First-principles data

## PuOF (plutonium(III) oxyfluoride) (P4/nmm, No. 129)
DFT-PBEsol results
remark: doubtful
calculated energy gap: 0.00 eV

## Ga3Pt4La2Si (C222, No. 21), neutral point defect V_Pt (site 3 of 3), supercell of 30 atoms
DFT (r2SCAN) results
average DOS within approximately ±0.4 eV of the Fermi level: 0.516 states/eV per atom

## Ni3PtCo2 (010) (Amm2, No. 38), film 3.9 angstroms in thickness
HSEsol results
remark: doubtful: it includes the strain energy of another functional's geometry
E_surf: 2.05 J/m²

## LaH2Cl (R-3m, No. 166)
DFT (LDA) results
hole effective mass mh* harmonically averaged over directions: 0.475 m₀

## Al9YCa2 (R-3m, No. 166), neutral point defect V_Al (site 1 of 3), supercell of 48 atoms
DFT (LDA) results
average DOS within approximately ±0.4 eV of the Fermi level: 0.432 states/eV per atom

## Sc2Hf3N4 (P-3m1), Bi substituting for Hf (3-fold site), 1 in 12
DFT (r2SCAN) results
substitution energy E_sub: 3.04 eV

## Ga2Al6As5Sb3 (Cm), neutral Sb vacancy (site 2 of 3), 48-atom cell
DFT-PBEsol results
remark: doubtful: it relaxed to a cell whose proportions differ from the given one's by over 8%
net spin magnetic moment per cell: 0.063 μB
largest atomic spin magnetic moment: 0.008 μB

## NbTiHfN3 (P3m1, No. 156)
DFT-PBEsol results
V/N: 10.4 Å³/atom

## ordered LaAu2Ga1.5Al0.5 (C222, No. 21), point defect Pd_Au (site 2 of 3), 1/12 substitution
vdW-DF-cx results
average DOS within approximately ±0.4 eV of the Fermi level: 0.526 states/eV per atom

## Ti4MgN5 (010) (Immm, No. 71), film 6.3 angstroms in thickness
hybrid DFT (HSE06) results
E_vac − EF: 2.69 eV

## AgAlSe2 (silver aluminum diselenide) (P42/m, No. 84), point defect Si_Al, 1/8 substitution
hybrid DFT (HSE06) results
calculated maximum gap around the Fermi energy: 2.148 eV
calculated energy of the lowest unoccupied state relative to the highest occupied state: 0.736 eV
net spin magnetic moment per cell: 1 μB
largest atomic spin magnetic moment: 0.185 μB
experiment: undoped AgAlSe2 (I-42d): band gap = 2.55 eV

## NiPt (P2/m)
DFT-PBEsol results
average DOS within approximately ±0.4 eV of the Fermi level: 1.483 states/eV per atom
spin polarisation near the Fermi level: -39.81 %
largest atomic spin magnetic moment: 0.745 μB
experiment: Ni0.5Pt0.5 (alloy, Fm-3m): ordered moment = 0.28 μB (for Ni, magnetic diffuse neutron scattering)